* HfNbRh6 in P4/mmm, neutral Hf vacancy, 32-atom supercell, referenced to the pure elements: PBEsol formation energy E_f 5.70 eV
* Fe4RhNi3 in Pmma, Co replacing Ni (site 3 of 3), 1-in-12 replacement: PBEsol cell parameter a 8.217 Å, cell length b 5.049 Å, lattice parameter c 4.346 Å, average nearest-neighbor distance at the 12-coordinate dopant site 2.528 Å, ΔV_atom/V_atom 0.071 %
* chalcopyrite CdGeP2 in I-42d, Ta substituting for Ge, 1 in 8: BEEF-vdW total magnetization of the cell 1 Bohr magnetons, largest on-site spin moment 0.487 Bohr magnetons
* RaS2 in C2/c: r²SCAN (remark: doubtful) hole effective mass (harmonic mean over directions) 1.585 m_0
* Mn2B (dimanganese boride) in I4/mcm, (100) surface, 5.0-Å-thick slab: LDA (remark: doubtful: it includes the strain energy of another functional's geometry) surface energy 4.40 J m-2
* MgVO3 in Cmcm: HSE06 E_form -2.79 eV/atom
* BaSrCu2Si2 in P-3m1, (11-20) surface, 4.1-Å-thick slab: r²SCAN electron work function 2.80 eV
* orthorhombic silicon diarsenide in Pbam: r2SCAN+D3(BJ) atomic volume 23.1 Å³ per atom; vs observed: SiAs2 (Pa-3): volume 18.21 Å³/atom (diffraction)
* Ni3P (trinickel phosphide) in P1, Cl replacing P, 1-in-8 replacement: r2SCAN+rVV10 density of states N(E) averaged over approximately EF ± 0.4 eV 0.675 states/eV per atom
* Y3Se2 in R-3c, (10-11) surface, 5.7 Å film: r²SCAN density of states N(E) averaged over approximately EF ± 0.2 eV 0.860 states/eV per atom
* IrRh8 in I4/mmm: PBEsol C33 492.1 GPa, C44 220.2 GPa, νH 0.250, polycrystalline longitudinal sound velocity 6.313 km/s, S-wave velocity of the polycrystalline material 3.643 km/s, Debye temperature from elastic wave velocities 504.9 K
* Sr4Pd8In3Ga in Fmm2: r²SCAN theoretical density 7.161 g/cm3, average distance from each atom to its closest neighbor 2.755 Å, cell parameter a 9.052 Å, cell length b 14.15 Å, lattice parameter c 11.71 Å, mean nearest-neighbour (NN) distance of indium for a coordination number of 6 2.720 Å